Relaxed structures from a DFT study of Pd on Nb's site in LiNbO3 (R3c)

They can include metastable forms and reference structures, such as a clean host or a free molecule. Learned potentials proposed many of the starting structures, and made any amorphous part.

A periodic cell (Li16Nb15O48Pd, charge +5, net moment 2 μB), relaxed in DD-RSH-CAM with forces of up to 0.18 eV/Å left:
80
Lattice="-5.1376 -8.8986 0 -10.2753 0 0 -5.1376 -2.9662 -9.2559" pbc="T T T"
Li -12.641 -7.481 -9.235
Li -10.261 -2.994 -9.222
Nb -15.067 -5.942 -8.877
Nb -12.892 -10.36 -8.565
Nb -10.237 -5.917 -8.579
Nb -17.997 -10.334 -8.523
O -14.546 -4.323 -8.012
O -6.726 -2.965 -7.916
O -9.451 -10.531 -7.708
O -9.797 -4.371 -7.657
O -14.465 -10.65 -7.613
O -12.213 -8.961 -7.58
O -17.431 -8.811 -7.608
O -14.365 -7.155 -7.636
O -9.093 -7.096 -7.614
O -11.806 -6.289 -7.641
O -11.939 -2.732 -7.575
Li -10.299 -8.764 -7.148
Li -12.674 -4.581 -7.104
Li -15.42 -8.84 -6.958
O -6.345 -5.627 -7.016
Li -8.044 -4.196 -6.987
Pd -5.155 -3.127 -6.873
Nb -12.863 -7.451 -6.202
Nb -10.375 -2.914 -6.214
Nb -7.776 -7.495 -6.095
O -6.067 -4.764 -6.119
O -8.712 -3.299 -5.36
O -16.05 -10.335 -5.287
O -13.875 -8.717 -5.333
O -11.194 -7.762 -5.316
O -16.389 -7.658 -5.306
O -13.402 -5.877 -5.336
O -8.369 -5.925 -5.258
O -11.436 -4.215 -5.339
O -8.757 -8.763 -5.233
Li -10.348 -5.923 -5.172
O -4.115 -2.675 -5.185
O -5.205 -2.066 -5.156
Li -7.998 -1.585 -4.569
Li -15.328 -6.057 -4.514
Li -7.586 -10.286 -4.407
Nb -15.415 -8.874 -3.885
Nb -10.175 -8.711 -3.767
Nb -12.762 -4.606 -3.8
Nb -7.94 -4.487 -3.8
O -7.108 -2.93 -3.191
O -11.875 -9.139 -3.074
O -6.74 -5.685 -3.057
O -4.222 -4.696 -3.128
O -12.315 -2.953 -3.091
O -6.734 -9.155 -2.98
O -14.806 -7.359 -3.021
O -9.255 -1.286 -3.024
O -4.126 -1.211 -2.95
O -9.594 -7.3 -2.854
O -11.852 -5.826 -2.85
O -9.461 -4.584 -2.846
Li -10.405 -2.812 -2.567
Li -5.151 -3.018 -2.417
Li -12.939 -7.423 -2.255
Li -7.597 -7.416 -2.29
Nb -7.576 -1.381 -1.724
Nb -5.159 -5.913 -1.622
Nb -2.598 -1.493 -1.564
Nb -10.304 -5.913 -1.433
O -13.386 -8.865 -0.785
O -6.212 -7.175 -0.78
O -8.547 -2.9 -0.783
O -11.178 -1.825 -0.776
O -8.331 -8.883 -0.69
O -13.821 -6.188 -0.701
O -5.702 -4.395 -0.712
O -3.54 -2.805 -0.674
O -6.06 -1.727 -0.745
O -11.277 -7.225 -0.583
O -8.667 -6.115 -0.591
O -10.972 -4.432 -0.489
Li -15.455 -8.899 -0.401
Li -2.692 -4.522 -0.07

A periodic cell (Li16Nb15O48Pd, charge +4, net moment 1 μB), relaxed in DD-RSH-CAM with forces of up to 0.16 eV/Å left:
80
Lattice="-5.1376 -8.8986 0 -10.2753 0 0 -5.1376 -2.9662 -9.2559" pbc="T T T"
Li -12.69 -7.432 -9.238
Li -10.274 -2.984 -9.22
Nb -15.181 -5.972 -8.753
Nb -12.882 -10.37 -8.565
Nb -10.233 -5.913 -8.579
Nb -18.029 -10.338 -8.496
O -14.555 -4.321 -7.999
O -6.739 -2.962 -7.929
O -9.431 -10.546 -7.678
O -9.759 -4.383 -7.654
O -14.464 -10.639 -7.62
O -12.193 -8.97 -7.582
O -17.425 -8.809 -7.613
O -14.342 -7.197 -7.633
O -9.11 -7.116 -7.638
O -11.808 -6.281 -7.64
O -11.914 -2.732 -7.589
O -6.458 -5.656 -7.182
Li -10.262 -8.773 -7.127
Li -12.675 -4.573 -7.119
Li -7.902 -4.335 -6.987
Li -15.426 -8.864 -6.946
Pd -5.203 -3.178 -6.847
Nb -12.843 -7.463 -6.201
Nb -10.34 -2.918 -6.222
Nb -7.737 -7.43 -6.131
O -6.043 -4.804 -6.122
O -16.028 -10.336 -5.298
O -13.856 -8.721 -5.325
O -11.182 -7.774 -5.317
O -16.369 -7.659 -5.316
O -13.368 -5.888 -5.34
O -11.422 -4.21 -5.346
O -8.696 -3.285 -5.349
O -8.735 -8.706 -5.248
O -8.395 -5.917 -5.248
O -4.142 -2.708 -5.183
Li -10.349 -5.931 -5.143
O -5.231 -2.084 -5.125
Li -15.356 -5.98 -4.66
Li -7.988 -1.568 -4.522
Li -7.59 -10.257 -4.437
Nb -15.412 -8.857 -3.891
Nb -10.175 -8.718 -3.775
Nb -12.75 -4.595 -3.806
Nb -7.929 -4.479 -3.812
O -7.119 -2.931 -3.151
O -11.855 -9.16 -3.056
O -6.737 -5.683 -3.064
O -4.208 -4.683 -3.134
O -12.292 -2.952 -3.09
O -6.733 -9.141 -2.992
O -14.796 -7.351 -3.031
O -9.255 -1.274 -3.019
O -4.108 -1.217 -2.979
O -9.602 -7.299 -2.855
O -11.84 -5.82 -2.859
O -9.443 -4.58 -2.841
Li -10.38 -2.806 -2.487
Li -5.153 -2.999 -2.417
Li -7.603 -7.411 -2.292
Li -12.924 -7.429 -2.243
Nb -7.617 -1.407 -1.681
Nb -5.157 -5.91 -1.635
Nb -2.595 -1.484 -1.573
Nb -10.301 -5.921 -1.427
O -13.394 -8.85 -0.776
O -6.205 -7.179 -0.789
O -11.204 -1.807 -0.781
O -8.345 -8.869 -0.711
O -13.823 -6.182 -0.709
O -5.715 -4.399 -0.72
O -8.642 -2.836 -0.714
O -3.559 -2.803 -0.698
O -6.077 -1.725 -0.723
O -11.274 -7.219 -0.593
O -8.662 -6.11 -0.593
O -10.994 -4.43 -0.489
Li -15.451 -8.916 -0.365
Li -2.71 -4.523 -0.076

A periodic cell (Li16Nb15O48Pd, charge +3, net moment 2 μB), relaxed in DD-RSH-CAM with forces of up to 0.26 eV/Å left:
80
Lattice="-5.1376 -8.8986 0 -10.2753 0 0 -5.1376 -2.9662 -9.2559" pbc="T T T"
Li -7.758 -7.395 -9.229
Li -12.809 -7.344 -9.238
Li -10.182 -3.076 -9.242
Nb -17.697 -10.359 -8.727
Nb -10.283 -5.942 -8.561
Nb -12.861 -10.401 -8.493
Nb -15.421 -5.918 -8.545
O -17.371 -8.881 -7.657
O -9.229 -7.191 -7.656
O -11.895 -6.23 -7.669
O -9.719 -4.423 -7.657
O -14.82 -4.347 -7.696
O -6.871 -2.953 -7.667
O -11.8 -2.793 -7.706
O -14.485 -10.609 -7.638
O -12.185 -8.962 -7.554
O -14.383 -7.187 -7.645
O -6.739 -6.141 -7.643
O -9.104 -10.655 -7.128
Li -7.894 -4.515 -7.068
Li -12.829 -4.449 -7.062
Li -15.388 -8.887 -6.901
Li -10.26 -8.634 -6.882
Pd -5.295 -3.003 -6.511
Nb -12.872 -7.4 -6.225
Nb -7.681 -7.408 -6.23
Nb -10.316 -2.959 -6.212
O -13.785 -2.439 -6.038
O -8.249 -5.837 -5.357
O -11.121 -10.517 -5.345
O -16.026 -10.335 -5.34
O -13.879 -8.672 -5.339
O -8.778 -8.611 -5.333
O -16.361 -7.655 -5.337
O -11.233 -7.678 -5.321
O -13.434 -5.841 -5.339
O -6.046 -4.357 -5.313
O -11.396 -4.23 -5.33
O -8.712 -3.252 -5.32
Li -10.227 -5.935 -4.842
Li -7.694 -10.23 -4.576
Li -15.332 -6.01 -4.573
Li -7.859 -1.52 -4.608
Nb -15.426 -8.897 -3.91
Nb -7.771 -4.471 -3.866
Nb -10.253 -8.796 -3.847
Nb -12.757 -4.609 -3.805
O -4.196 -4.709 -3.081
O -12.295 -2.966 -3.094
O -7.091 -2.943 -3.08
O -4.147 -1.297 -3.098
O -6.77 -9.152 -3.042
O -11.883 -9.114 -3.014
O -14.824 -7.375 -3.018
O -9.609 -7.351 -2.961
O -6.747 -5.727 -2.986
O -9.403 -4.662 -2.981
O -9.255 -1.272 -3.029
O -11.846 -5.853 -2.895
Li -12.913 -7.511 -2.427
Li -5.129 -3.002 -2.357
Li -10.323 -2.845 -2.354
Li -7.645 -7.481 -2.306
Nb -5.152 -5.962 -1.565
Nb -10.154 -5.838 -1.568
Nb -7.693 -1.484 -1.601
Nb -2.611 -1.502 -1.622
O -11.242 -1.778 -0.783
O -13.441 -8.853 -0.698
O -8.318 -8.876 -0.739
O -11.165 -7.271 -0.679
O -6.131 -7.261 -0.681
O -5.747 -4.438 -0.715
O -8.722 -2.752 -0.713
O -3.609 -2.788 -0.734
O -6.089 -1.736 -0.722
O -13.817 -6.229 -0.624
O -8.611 -6.121 -0.641
O -10.898 -4.448 -0.647
Li -15.443 -9.005 -0.355

A periodic cell (Li16Nb15O48Pd, charge +2, net moment 3 μB), relaxed in DD-RSH-CAM:
80
Lattice="-5.1376 -8.8986 0 -10.2753 0 0 -5.1376 -2.9662 -9.2559" pbc="T T T"
Nb -10.272 -5.93 -8.574
Nb -17.991 -10.375 -8.537
Nb -12.84 -10.391 -8.537
Nb -15.401 -5.922 -8.537
O -14.459 -10.645 -7.651
O -9.417 -10.566 -7.68
O -9.218 -7.176 -7.672
O -11.88 -6.236 -7.676
O -14.717 -4.367 -7.669
O -9.73 -4.398 -7.67
O -6.696 -2.874 -7.672
O -17.394 -8.858 -7.646
O -12.202 -8.939 -7.608
O -14.384 -7.203 -7.65
O -6.712 -6.107 -7.613
O -11.912 -2.763 -7.612
Li -10.215 -8.782 -7.063
Li -12.764 -4.56 -7.055
Li -7.835 -4.458 -7.05
Li -15.41 -8.898 -6.948
Pd -5.137 -2.966 -6.514
Nb -12.849 -7.432 -6.225
Nb -7.687 -7.406 -6.226
Nb -10.292 -2.949 -6.225
O -11.01 -10.481 -5.354
O -8.263 -5.843 -5.35
O -11.363 -4.233 -5.352
O -16.022 -10.337 -5.348
O -13.867 -8.705 -5.349
O -8.748 -8.662 -5.349
O -16.361 -7.652 -5.339
O -11.211 -7.717 -5.341
O -13.407 -5.894 -5.348
O -5.969 -4.293 -5.349
O -8.681 -3.242 -5.342
O -13.848 -3.02 -5.348
Li -10.272 -5.927 -4.699
Li -7.688 -10.271 -4.622
Li -15.327 -5.994 -4.623
Li -7.806 -1.519 -4.62
Nb -15.41 -8.896 -3.907
Nb -10.239 -8.813 -3.864
Nb -12.785 -4.517 -3.863
Nb -7.798 -4.463 -3.861
O -4.202 -4.678 -3.096
O -7.085 -2.929 -3.091
O -4.129 -1.303 -3.094
O -11.87 -9.127 -3.038
O -6.764 -9.145 -3.042
O -14.806 -7.373 -3.036
O -9.626 -7.354 -2.965
O -11.829 -5.785 -2.968
O -6.724 -5.724 -3.033
O -9.375 -4.664 -2.969
O -12.234 -2.963 -3.03
O -9.255 -1.289 -3.039
Li -5.135 -2.969 -2.365
Li -12.871 -7.447 -2.313
Li -7.661 -7.432 -2.319
Li -10.281 -2.923 -2.315
Nb -5.152 -5.926 -1.607
Nb -7.698 -1.471 -1.608
Nb -2.566 -1.493 -1.607
Nb -10.278 -5.93 -1.507
O -8.307 -8.879 -0.713
O -13.444 -8.849 -0.738
O -11.287 -7.229 -0.652
O -6.17 -7.216 -0.737
O -13.818 -6.166 -0.704
O -5.752 -4.409 -0.734
O -8.715 -2.754 -0.715
O -3.587 -2.776 -0.734
O -11.223 -1.73 -0.729
O -6.087 -1.715 -0.724
O -8.658 -6.156 -0.639
O -10.897 -4.416 -0.648
Li -15.41 -8.89 -0.146
Li -7.69 -4.413 -0.014
Li -2.601 -4.446 -0.012
Li -5.121 -0.026 -0.015

A periodic cell (Li16Nb15O48Pd, charge +1, net moment 2 μB), relaxed in DD-RSH-CAM with forces of up to 0.15 eV/Å left:
80
Lattice="-5.1376 -8.8986 0 -10.2753 0 0 -5.1376 -2.9662 -9.2559" pbc="T T T"
Nb -10.273 -5.954 -8.559
Nb -17.985 -10.37 -8.54
Nb -12.845 -10.371 -8.534
Nb -15.397 -5.906 -8.539
O -14.471 -10.645 -7.658
O -9.393 -10.549 -7.681
O -17.378 -8.848 -7.662
O -14.398 -7.201 -7.655
O -11.904 -6.198 -7.687
O -6.741 -6.122 -7.666
O -14.766 -4.377 -7.651
O -9.722 -4.404 -7.67
O -12.253 -8.879 -7.649
O -9.253 -7.194 -7.647
O -11.918 -2.764 -7.608
O -6.702 -2.806 -7.629
Li -12.801 -4.555 -7.079
Li -7.828 -4.452 -7.083
Li -15.396 -8.887 -6.951
Li -10.297 -8.909 -6.891
Pd -5.128 -2.882 -6.464
Nb -12.847 -7.399 -6.22
Nb -7.67 -7.402 -6.234
Nb -10.29 -2.958 -6.221
O -16.016 -10.332 -5.356
O -10.891 -10.279 -5.392
O -16.339 -7.638 -5.354
O -13.446 -5.847 -5.369
O -8.223 -5.817 -5.371
O -13.855 -8.691 -5.349
O -8.689 -8.633 -5.322
O -11.232 -7.623 -5.347
O -11.359 -4.229 -5.341
O -5.972 -4.194 -5.286
O -8.678 -3.227 -5.344
O -13.834 -2.954 -5.319
Li -7.632 -1.522 -4.705
Li -7.656 -10.242 -4.594
Li -15.335 -5.97 -4.607
Li -10.253 -6.014 -4.649
Nb -10.291 -8.965 -3.955
Nb -15.391 -8.908 -3.913
Nb -12.795 -4.521 -3.867
Nb -7.798 -4.464 -3.866
O -6.758 -9.154 -3.057
O -4.208 -4.669 -3.091
O -7.103 -2.948 -3.058
O -11.903 -9.154 -3.042
O -14.807 -7.374 -3.037
O -9.701 -7.399 -3.032
O -11.865 -5.795 -2.968
O -6.724 -5.729 -3.033
O -9.385 -4.694 -3.001
O -12.23 -2.975 -3.022
O -9.272 -1.293 -3.024
O -4.112 -1.312 -3.048
Li -7.725 -7.456 -2.364
Li -12.869 -7.473 -2.308
Li -10.292 -2.956 -2.275
Li -5.143 -2.979 -2.345
Nb -10.276 -5.99 -1.557
Nb -5.151 -5.941 -1.608
Nb -7.701 -1.479 -1.613
Nb -2.568 -1.5 -1.608
O -13.451 -8.86 -0.726
O -8.293 -8.893 -0.702
O -11.293 -7.259 -0.661
O -6.156 -7.223 -0.722
O -13.808 -6.168 -0.716
O -8.651 -6.199 -0.691
O -10.866 -4.457 -0.691
O -5.748 -4.416 -0.73
O -8.721 -2.765 -0.719
O -3.58 -2.782 -0.716
O -11.213 -1.736 -0.737
O -6.089 -1.722 -0.729
Li -15.409 -8.905 -0.084
Li -12.836 -4.45 -0.02
Li -7.709 -4.428 -0.004
Li -5.115 -0.042 -0.015

A periodic cell (Li16Nb15O48Pd, charge -1), relaxed in DD-RSH-CAM with forces of up to 0.13 eV/Å left:
80
Lattice="-5.1376 -8.8986 0 -10.2753 0 0 -5.1376 -2.9662 -9.2559" pbc="T T T"
Li -10.304 -11.851 -9.233
Nb -17.982 -10.377 -8.547
Nb -12.856 -10.368 -8.55
Nb -15.416 -5.932 -8.545
Nb -10.282 -5.93 -8.526
O -14.481 -10.612 -7.671
O -17.369 -8.861 -7.666
O -12.245 -8.865 -7.67
O -14.413 -7.23 -7.668
O -11.907 -6.155 -7.654
O -6.765 -6.175 -7.682
O -11.842 -2.767 -7.673
O -9.32 -10.615 -7.625
O -9.287 -7.228 -7.649
O -14.821 -4.433 -7.609
O -9.661 -4.421 -7.649
O -6.71 -2.756 -7.63
Li -15.419 -8.899 -6.969
Li -10.305 -8.971 -6.914
Li -12.89 -4.397 -6.921
Li -7.639 -4.437 -6.927
Pd -5.148 -2.96 -6.374
Nb -12.856 -7.408 -6.223
Nb -7.717 -7.416 -6.224
Nb -10.28 -2.961 -6.223
O -16.043 -10.34 -5.354
O -13.864 -8.713 -5.353
O -11.243 -7.647 -5.353
O -8.318 -5.898 -5.365
O -11.297 -4.247 -5.363
O -10.882 -10.324 -5.319
O -8.7 -8.706 -5.335
O -16.365 -7.636 -5.345
O -13.481 -5.916 -5.336
O -6.181 -4.245 -5.312
O -13.801 -3.213 -5.303
O -8.679 -3.169 -5.326
Li -12.811 -10.396 -4.697
Li -7.752 -10.399 -4.699
Li -5.149 -5.877 -4.701
Li -10.281 -5.928 -4.62
Nb -10.307 -8.979 -3.953
Nb -12.909 -4.378 -3.956
Nb -7.628 -4.424 -3.954
Nb -15.42 -8.894 -3.909
O -9.703 -7.409 -3.053
O -9.302 -4.704 -3.057
O -11.926 -9.14 -3.027
O -6.767 -9.121 -3.028
O -14.797 -7.39 -3.021
O -11.85 -5.697 -3.05
O -6.692 -5.747 -3.026
O -4.2 -4.685 -3.003
O -12.235 -2.913 -3.022
O -7.103 -2.93 -2.997
O -9.289 -1.293 -3.024
O -4.141 -1.294 -3
Li -12.823 -7.377 -2.367
Li -7.755 -7.405 -2.364
Li -10.262 -3.005 -2.362
Li -5.144 -2.967 -2.334
Nb -10.289 -5.926 -1.674
Nb -5.158 -5.93 -1.598
Nb -7.715 -1.465 -1.596
Nb -2.57 -1.486 -1.596
O -13.479 -8.863 -0.704
O -8.322 -8.877 -0.704
O -11.319 -7.202 -0.743
O -6.159 -7.228 -0.713
O -13.822 -6.16 -0.693
O -8.679 -6.189 -0.728
O -10.871 -4.41 -0.737
O -5.768 -4.414 -0.714
O -8.725 -2.76 -0.706
O -3.584 -2.776 -0.712
O -11.232 -1.701 -0.697
O -6.101 -1.701 -0.703
Li -10.284 -8.867 -0.041
Li -12.826 -4.454 -0.032
Li -7.738 -4.45 -0.045

A periodic cell (Li16Nb15O48Pd, charge -2, net moment 1 μB), relaxed in DD-RSH-CAM with forces of up to 0.14 eV/Å left:
80
Lattice="-5.1376 -8.8986 0 -10.2753 0 0 -5.1376 -2.9662 -9.2559" pbc="T T T"
Li -10.245 -11.829 -9.185
Nb -17.936 -10.34 -8.581
Nb -12.849 -10.37 -8.547
Nb -15.409 -5.933 -8.543
Nb -10.271 -5.93 -8.521
O -9.282 -10.473 -7.797
O -14.475 -10.602 -7.668
O -12.24 -8.854 -7.67
O -17.317 -8.827 -7.682
O -14.405 -7.231 -7.662
O -9.276 -7.232 -7.656
O -6.757 -6.159 -7.669
O -11.823 -2.761 -7.671
O -11.896 -6.148 -7.649
O -14.788 -4.433 -7.642
O -9.644 -4.422 -7.648
O -6.72 -2.749 -7.634
Li -15.408 -8.895 -6.974
Li -10.297 -8.996 -6.933
Li -12.894 -4.358 -6.919
Li -7.608 -4.432 -6.895
Pd -5.122 -2.956 -6.373
Nb -12.846 -7.404 -6.218
Nb -7.722 -7.423 -6.221
Nb -10.278 -2.971 -6.226
O -11.282 -4.256 -5.361
O -16.035 -10.343 -5.347
O -10.874 -10.294 -5.302
O -13.853 -8.718 -5.35
O -8.685 -8.737 -5.347
O -16.365 -7.644 -5.334
O -11.239 -7.632 -5.349
O -8.384 -5.955 -5.344
O -13.488 -5.919 -5.335
O -6.291 -4.419 -5.262
O -13.744 -3.218 -5.292
O -8.68 -3.173 -5.323
Li -5.156 -5.915 -4.674
Li -12.874 -1.512 -4.7
Li -7.656 -1.512 -4.704
Li -10.295 -5.932 -4.598
Nb -10.304 -8.994 -3.957
Nb -7.597 -4.46 -3.952
Nb -12.913 -4.369 -3.956
Nb -15.414 -8.901 -3.91
O -9.687 -7.412 -3.059
O -11.854 -5.707 -3.063
O -9.35 -4.723 -3.057
O -11.92 -9.141 -3.021
O -6.759 -9.125 -3.024
O -14.795 -7.392 -3.03
O -6.712 -5.781 -2.953
O -4.22 -4.672 -3.019
O -12.22 -2.917 -3
O -7.092 -2.937 -2.994
O -9.286 -1.3 -3.021
O -4.129 -1.303 -2.993
Li -12.797 -7.368 -2.36
Li -10.252 -3.03 -2.359
Li -7.767 -7.413 -2.341
Li -5.143 -2.967 -2.326
Nb -10.265 -5.907 -1.706
Nb -5.146 -5.935 -1.593
Nb -7.703 -1.473 -1.603
Nb -2.555 -1.487 -1.591
O -11.294 -7.212 -0.785
O -13.768 -6.126 -0.766
O -13.452 -8.87 -0.722
O -8.317 -8.87 -0.708
O -6.129 -7.23 -0.692
O -8.665 -6.186 -0.733
O -10.863 -4.401 -0.739
O -5.751 -4.414 -0.701
O -8.713 -2.769 -0.707
O -3.57 -2.774 -0.706
O -11.222 -1.689 -0.689
O -6.084 -1.711 -0.703
Li -10.284 -8.857 -0.053
Li -7.729 -4.469 -0.045
Li -12.8 -4.447 -0.045

A periodic cell (Li16Nb15O48Pd, charge -3, net moment 2 μB), relaxed in DD-RSH-CAM with forces of up to 0.15 eV/Å left:
80
Lattice="-5.1376 -8.8986 0 -10.2753 0 0 -5.1376 -2.9662 -9.2559" pbc="T T T"
Li -5.132 -2.956 -9.147
Nb -17.954 -10.354 -8.559
Nb -12.881 -10.368 -8.558
Nb -15.403 -5.969 -8.558
Nb -10.274 -5.931 -8.521
O -9.3 -10.488 -7.771
O -14.71 -4.502 -7.765
O -6.82 -2.805 -7.766
O -14.512 -10.589 -7.675
O -12.237 -8.856 -7.662
O -17.325 -8.838 -7.673
O -14.406 -7.273 -7.667
O -6.764 -6.172 -7.664
O -11.9 -6.147 -7.651
O -11.827 -2.771 -7.66
O -9.283 -7.234 -7.648
O -9.646 -4.422 -7.649
Li -15.414 -8.901 -6.97
Li -10.316 -9.009 -6.91
Li -12.904 -4.362 -6.911
Li -7.587 -4.436 -6.908
Pd -5.137 -2.966 -6.362
Nb -12.843 -7.402 -6.218
Nb -7.721 -7.419 -6.219
Nb -10.266 -2.974 -6.218
O -16.029 -10.347 -5.335
O -10.966 -10.155 -5.269
O -13.853 -8.71 -5.334
O -8.681 -8.731 -5.342
O -16.364 -7.642 -5.328
O -11.241 -7.569 -5.334
O -13.497 -5.916 -5.341
O -8.379 -5.947 -5.342
O -6.276 -4.422 -5.27
O -11.214 -4.284 -5.345
O -13.585 -3.221 -5.268
O -8.653 -3.153 -5.336
Li -12.812 -10.381 -4.675
Li -5.151 -5.905 -4.673
Li -12.858 -1.506 -4.675
Li -10.273 -5.93 -4.574
Nb -10.331 -9.006 -3.959
Nb -7.587 -4.439 -3.959
Nb -12.91 -4.346 -3.959
Nb -15.412 -8.897 -3.914
O -9.668 -7.375 -3.068
O -11.825 -5.735 -3.067
O -9.331 -4.693 -3.072
O -11.919 -9.103 -2.957
O -6.759 -9.121 -3.029
O -14.793 -7.389 -3.026
O -6.712 -5.769 -2.955
O -4.219 -4.669 -3.017
O -12.198 -2.928 -2.957
O -7.068 -2.915 -3.01
O -9.28 -1.294 -3.022
O -4.132 -1.321 -3.01
Li -12.794 -7.353 -2.335
Li -7.78 -7.402 -2.344
Li -10.248 -3.04 -2.346
Li -5.138 -2.966 -2.328
Nb -10.278 -5.931 -1.74
Nb -5.146 -5.932 -1.591
Nb -7.709 -1.477 -1.592
Nb -2.565 -1.486 -1.59
O -8.362 -8.856 -0.758
O -11.303 -7.215 -0.767
O -8.657 -6.181 -0.76
O -13.767 -6.131 -0.756
O -10.869 -4.406 -0.764
O -8.704 -2.812 -0.756
O -13.469 -8.881 -0.7
O -6.128 -7.225 -0.706
O -5.753 -4.413 -0.699
O -3.58 -2.776 -0.699
O -11.237 -1.694 -0.698
O -6.088 -1.711 -0.693
Li -10.298 -8.85 -0.049
Li -12.791 -4.451 -0.043
Li -7.733 -4.492 -0.043

A periodic cell (Li16Nb15O48Pd, charge -4, net moment 1 μB), relaxed in DD-RSH-CAM with forces of up to 0.15 eV/Å left:
80
Lattice="-5.1376 -8.8986 0 -10.2753 0 0 -5.1376 -2.9662 -9.2559" pbc="T T T"
Li -5.106 -2.985 -9.001
Nb -17.935 -10.337 -8.57
Nb -15.401 -5.999 -8.576
Nb -12.867 -10.371 -8.542
Nb -10.277 -5.929 -8.533
O -9.282 -10.42 -7.855
O -14.632 -4.553 -7.899
O -6.818 -2.799 -7.755
O -14.502 -10.586 -7.667
O -17.305 -8.825 -7.68
O -12.228 -8.85 -7.652
O -14.404 -7.293 -7.673
O -9.27 -7.228 -7.671
O -11.901 -6.159 -7.667
O -9.656 -4.414 -7.662
O -6.767 -6.16 -7.648
O -11.821 -2.77 -7.646
Li -15.408 -8.897 -6.979
Li -10.319 -9.091 -6.896
Li -7.509 -4.419 -6.887
Li -12.984 -4.293 -6.907
Pd -5.132 -2.984 -6.255
Nb -12.823 -7.377 -6.213
Nb -7.747 -7.401 -6.22
Nb -10.272 -2.994 -6.22
O -8.701 -8.74 -5.365
O -13.512 -5.891 -5.358
O -16.019 -10.35 -5.336
O -11.078 -9.986 -5.251
O -13.857 -8.686 -5.335
O -16.381 -7.651 -5.326
O -11.248 -7.476 -5.309
O -8.443 -5.98 -5.331
O -11.193 -4.29 -5.33
O -8.642 -3.168 -5.347
O -6.34 -4.59 -5.239
O -13.521 -3.208 -5.245
Li -12.839 -10.372 -4.685
Li -15.428 -5.936 -4.668
Li -2.601 -1.501 -4.682
Li -10.282 -5.912 -4.54
Nb -10.345 -8.984 -3.947
Nb -15.42 -8.893 -3.93
Nb -7.591 -4.443 -3.945
Nb -12.916 -4.347 -3.943
O -11.829 -5.737 -3.058
O -9.354 -4.693 -3.062
O -6.76 -9.132 -3.038
O -14.819 -7.373 -3.044
O -9.655 -7.343 -3.05
O -4.244 -4.655 -3.032
O -7.037 -2.894 -3.047
O -9.262 -1.276 -3.046
O -4.133 -1.332 -3.033
O -11.908 -9.066 -2.903
O -6.747 -5.767 -2.893
O -12.191 -2.939 -2.932
Li -7.798 -7.39 -2.301
Li -12.782 -7.334 -2.308
Li -10.244 -3.063 -2.318
Li -5.136 -2.955 -2.335
Nb -10.262 -5.934 -1.749
Nb -5.152 -5.943 -1.591
Nb -7.716 -1.473 -1.598
Nb -2.561 -1.477 -1.598
O -8.358 -8.847 -0.765
O -11.293 -7.214 -0.77
O -13.749 -6.119 -0.804
O -10.881 -4.405 -0.772
O -8.701 -2.846 -0.826
O -13.467 -8.895 -0.701
O -6.117 -7.226 -0.689
O -8.66 -6.173 -0.745
O -5.744 -4.415 -0.694
O -3.591 -2.766 -0.708
O -11.251 -1.688 -0.702
O -6.091 -1.724 -0.695
Li -10.298 -8.841 -0.038
Li -7.733 -4.501 -0.04
Li -12.788 -4.448 -0.048

A periodic cell (Li16Nb15O48Pd, net moment 1 μB), relaxed in DD-RSH-CAM with forces of up to 0.13 eV/Å left:
80
Lattice="-5.1376 -8.8986 0 -10.2753 0 0 -5.1376 -2.9662 -9.2559" pbc="T T T"
Nb -18.003 -10.369 -8.547
Nb -12.864 -10.362 -8.543
Nb -15.417 -5.916 -8.535
Nb -10.258 -5.938 -8.543
O -14.492 -10.629 -7.669
O -9.37 -10.592 -7.656
O -17.379 -8.86 -7.666
O -14.407 -7.207 -7.656
O -9.275 -7.226 -7.658
O -11.908 -6.194 -7.685
O -6.764 -6.174 -7.684
O -11.898 -2.775 -7.657
O -12.262 -8.877 -7.647
O -14.815 -4.408 -7.613
O -9.705 -4.42 -7.642
O -6.729 -2.788 -7.635
Li -12.813 -4.544 -7.09
Li -10.306 -8.959 -6.891
Li -15.423 -8.878 -6.948
Li -7.655 -4.455 -6.891
Pd -5.211 -2.914 -6.416
Nb -12.85 -7.389 -6.219
Nb -7.712 -7.417 -6.227
Nb -10.308 -2.94 -6.232
O -16.048 -10.317 -5.366
O -10.956 -10.287 -5.376
O -13.872 -8.682 -5.35
O -8.317 -5.892 -5.372
O -13.468 -5.843 -5.374
O -11.412 -4.197 -5.365
O -8.715 -8.697 -5.34
O -16.368 -7.632 -5.344
O -11.247 -7.619 -5.338
O -6.218 -4.211 -5.339
O -8.74 -3.19 -5.31
O -13.925 -3.002 -5.256
Li -12.816 -10.394 -4.695
Li -5.152 -5.825 -4.724
Li -7.674 -10.267 -4.599
Li -10.188 -5.964 -4.6
Nb -10.299 -8.977 -3.953
Nb -7.638 -4.429 -3.954
Nb -15.4 -8.886 -3.911
Nb -12.803 -4.514 -3.869
O -6.772 -9.148 -3.052
O -9.321 -4.742 -3.062
O -4.191 -4.675 -3.056
O -11.912 -9.148 -3.031
O -14.797 -7.393 -3.01
O -9.691 -7.431 -3.035
O -11.847 -5.788 -2.999
O -6.685 -5.746 -3.038
O -12.23 -2.967 -3.019
O -7.117 -2.935 -3
O -9.281 -1.289 -3.034
O -4.129 -1.33 -3.048
Li -7.726 -7.437 -2.386
Li -12.831 -7.454 -2.282
Li -10.237 -3.011 -2.341
Li -5.139 -2.984 -2.325
Nb -10.237 -5.947 -1.612
Nb -5.156 -5.937 -1.607
Nb -7.707 -1.472 -1.604
Nb -2.566 -1.49 -1.603
O -8.312 -8.886 -0.71
O -13.467 -8.85 -0.727
O -11.291 -7.214 -0.71
O -6.152 -7.223 -0.706
O -13.808 -6.161 -0.712
O -8.635 -6.187 -0.702
O -10.852 -4.43 -0.73
O -5.753 -4.412 -0.735
O -3.588 -2.776 -0.716
O -8.727 -2.749 -0.702
O -11.228 -1.715 -0.714
O -6.099 -1.707 -0.708
Li -15.41 -8.886 -0.024
Li -10.288 -8.892 -0.033
Li -12.822 -4.456 -0.011
Li -7.706 -4.416 -0.013
